DFT results

FeSi5 (I4/mcm) (under biaxial strain of -1% in the (001) plane) was studied in PBEsol, where its V/N equals 12.7 A^3/atom.
Within SevenNet-0 (machine-learned potential), Ti6MnCo (I4/mmm) (pressurized to 4.5 GPa) is found to have a V/N of 15.0 A^3/atom.
Be2Ge2P3Sb (C2) was studied in r²SCAN, where its V/N equals 19.2 A^3/atom.
Ca6Mg2CN (P4/mmm) (pressurized to 1 GPa) was studied in BLYP, where its V/N equals 26.2 A^3/atom.
CoPSe (P21/c) (under biaxial strain of -1.2% in the (100) plane) was studied in HSE06, where its V/N equals 14.4 A^3/atom.
SrN6 (P21/m) was studied in r²SCAN, where its V/N equals 14.3 A^3/atom.
MgCdHg4S6 (Cm) (uniaxially strained by +0.8% along [100]) was studied in HSE06, where its V/N equals 25.4 A^3/atom.
Experiment gives unstrained MoN (P63mc) a volume of 10.01 Å³/atom (diffraction). Within CHGNet 0.3.0 (machine-learned potential), MoN (P63/mmc) (under biaxial strain of -1% in the (11-20) plane) is found to have a V/N of 10.2 A^3/atom.
CdSnCl6 (R-3) was studied in HSE06, where its V/N equals 25.6 A^3/atom.
Hf2Ir2Co2GaAl (P-4m2) was studied in PBEsol, where its V/N equals 14.5 A^3/atom.
TiWNiAl5 (P2) (uniaxially strained by +3% along [010]) was studied in PBEsol, where its V/N equals 14.8 A^3/atom.
KNaSrCaI6 (R3) (-1% uniaxial strain along [11-20]) was studied in SevenNet-l3i5 (machine-learned potential), where its V/N equals 45.0 A^3/atom.
Within PBEsol, ZrTaFe2Ir2Ga2 (P-4m2) is found to have a V/N of 14.3 A^3/atom.
CoNi4Cu3 (P2/m) was studied in PBEsol, where its V/N equals 10.7 A^3/atom.
Mg3AuAg2 (P4/mmm) was studied in EAM (force field), where its V/N equals 19.5 A^3/atom.
Measurements on unstrained MnPd (Pm-3m) find a volume of 15.63 Å³/atom (diffraction). B2 MnPd (Pm-3m) (under biaxial strain of +1.2% in the (001) plane) was studied in PET-OMat-S (machine-learned potential) (remark: not the ground state), where its V/N equals 15.2 A^3/atom.
Within HSE06+D3(BJ), C10H6As4O4 (Fmmm) (-1.2% biaxial strain in the (001) plane) is found to have a V/N of 14.2 A^3/atom.
Hf3NbRu3Co (Amm2) was studied in MACE-MPA-0 (machine-learned potential), where its V/N equals 16.4 A^3/atom.
Within PBEsol, WTi2S6 (P-31m) is found to have a V/N of 18.0 A^3/atom.
HfPt2Al (Fm-3m) was studied in BEEF-vdW, where its V/N equals 17.0 A^3/atom.
ScPbIO6 (P312) was studied in LDA, where its V/N equals 14.2 A^3/atom.
VCu (P4/mmm) was studied in LDA, where its V/N equals 11.7 A^3/atom.
Within PBEsol, Ti6Ga2O (Fm-3m) is found to have a V/N of 14.4 A^3/atom.
Experimentally, unstrained TaS2 (P63/mmc) has a volume of 19.18 Å³/atom (diffraction). 2H-TaS2 (P63/mmc) (uniaxially strained by +2.4% along [1-100]) was studied in r2SCAN+D3(BJ), where its V/N equals 19.5 A^3/atom.
Within r²SCAN, Ta6CrMo5 (Immm) (+3% biaxial strain in the (010) plane) is found to have a V/N of 16.9 A^3/atom.
Pb2ZnGe2O7 (P-421m) (pressurized to 3 GPa) was studied in PBEsol, where its V/N equals 14.6 A^3/atom.
Hf2FeCo6 (C2/m) (under biaxial strain of +3% in the (010) plane) was studied in PBEsol, where its V/N equals 12.7 A^3/atom.
Within GFN1-xTB (tight binding), Nb7Sn (I4/mmm) is found to have a V/N of 18.5 A^3/atom.
Within GFN1-xTB (tight binding), TaW3S8 (P-6m2) (remark: doubtful: it relaxed to a cell whose proportions differ from the given one's by over 8%) is found to have a V/N of 17.0 A^3/atom.
Within r2SCAN+rVV10, PdSiSe3 (C2/m) (uniaxially strained by -2% along [100]) is found to have a V/N of 23.7 A^3/atom.
PtN2 (Pa-3) (under biaxial strain of -1.6% in the (001) plane) was studied in PBEsol, where its V/N equals 8.9 A^3/atom.
Within r²SCAN, MgAu5Sn (P4/mmm) is found to have a V/N of 19.4 A^3/atom.